Computed values

| formula | space group | case | method | remark | formation energy [eV/atom] | measured |
|---|---|---|---|---|---|---|
| V2WTa3C6 | P-6 | - | PET-OMAD-S (machine-learned potential) | - | -0.1 | - |
| palladium platinum germanide (Pd3PtGe4) | Pm | - | PBEsol | - | -0.5 | - |
| Bi2Sb2S3Te3 | Cm | - | PBE+D3(BJ) | - | -0.3 | - |
| indium sulfide (InS) | R3m | - | PBE+D3(BJ) | - | -0.6 | InS (Pnnm): formation enthalpy = -32 kcal/mol (298 K) |
| ordered Si1.5Ge0.5CO2 | C2 | sheet, 1L nanosheet | MACE-MPA-0+D3(BJ) (machine-learned potential) | - | -1.4 | - |
| iron silicide (Fe3Si) | Pm-3m | - | PBE | - | -0.3 | Fe3Si (Fm-3m): formation enthalpy = -94.13 kJ/mol |
| Cd3 Ga2 Ge1 O8 | Cm | - | MACE-MPA-0 (machine-learned potential) | - | -1.5 | - |
| ordered CsGaTe0.5S1.5 | P1 | - | PBE | - | -1.0 | - |
| SrIn2Al2 intermetallic | Imm2 | - | PET-OMat-S (machine-learned potential) | - | -0.2 | - |
| scandium zirconium gallium germanide (ScZrGa2Ge2) | Amm2 | - | r2SCAN | - | -0.6 | - |
| TaS2 | R-3m | - | r2SCAN | doubtful: it includes the strain energy of another functional's geometry | -1.2 | TaS2 (P63/mmc): formation enthalpy = -354 kJ/mol (powder, Kubaschewski's thermochemical tables) |
| Na2In3Pb3 intermetallic | Pmmm | - | PBE | - | -0.1 | - |
| ordered Mg0.5Zn0.5O | P3m1 | - | PBE+D3 | doubtful: it includes the strain energy of another functional's geometry | -2.1 | - |
| Ba1 Bi1 Cl1 O2 | Cmcm | - | revPBE | - | -2.0 | - |
| ordered Hf0.5Zr0.5O2 | P2_1 | - | PW91 | doubtful: it includes the strain energy of another functional's geometry | -3.6 | - |
| HfTiSiGe | Pm | - | rev-vdW-DF2 | doubtful: it includes the strain energy of another functional's geometry | -0.7 | - |